| Compound | Space group | Theory | Atomic volume [Å³ per atom] | expt. |
|---|---|---|---|---|
| BaSe3 | P-421m, tetragonal | GGA-PBEsol | 26.9 | volume = 28.15 Å³/atom (diffraction) |